- vanadium disulfide (VS2) [#160], uniaxially strained by -2.4% along [1-100]: r2SCAN+D3(BJ) cell length a 3.119 Å, c-axis lattice parameter 18.02 Å, ρ 3.717 g/cm³, average nearest-neighbor distance ⟨d_NN⟩ 2.330 Å, shortest S nearest-neighbour distance 2.329 Å, longest S–X distance (X = first-shell neighbor) 2.353 Å
- zirconium triselenide (ZrSe3) [#11], uniaxially strained by +1% along [010]: rVV10 average volume per atom 24.9 Å3/atom; vs expt.: unstrained ZrSe3 (P21/m): volume 23.89 Å³/atom (diffraction)
- Ba3GeS4O [#160]: r²SCAN heat of formation -1.98 eV/atom
- Ba2Ca4HfO8 [#139]: MACE-MPA-0 (machine-learned potential) (remark: doubtful: the cell and its end members may not have kept one structure) energy of mixing ΔE_mix (reference states: Ba6HfO8 and Ca6HfO8, both in space group Fm-3m) 144.5 meV per atom
- GaAlB2N4 [#38], (001) plane strained biaxially by -2.25%, remaining dimensions unchanged: SCAN calculated minimum direct energy gap 3.846 eV
- MgNiCuZn [#216], under 2.5 GPa: r²SCAN cell length a 5.879 Å, ρ 6.927 g/cm³, average nearest-neighbor distance ⟨d_NN⟩ 2.546 Å, shortest Zn nearest-neighbour distance 2.546 Å, longest Zn–X distance (X = first-shell neighbor) 2.546 Å, dilatation ΔV/V -2.049 %
- Pb3SiGe4 [#160]: r2SCAN+SOC average volume per atom 28.3 Å3/atom
- Ti2GeN [#194]: MS-PBEl average volume per atom 12.8 Å3/atom